Simulation summary

carbon ditelluride [No. 64] was studied in optB88-vdW, where its volume equals 34.6 Å³/atom.
Within PET-OMat-S (machine-learned potential), bcc cobalt is found to have a volume of 11.0 Å³/atom. As measured, Co (Fm-3m) has a volume of 11.13 Å³/atom (291 K, diffraction).
NaAgGaAlO4 [No. 82] (I-4 ordered phase, 33% dissimilar pairs) was studied in PBEsol, where its volume equals 12.8 Å³/atom.
Within PET-OMAD-S+D3(BJ) (machine-learned potential), RuAl2 intermetallic [No. 139] (-1% strain applied along the [110] axis) is found to have a volume of 13.2 Å³/atom.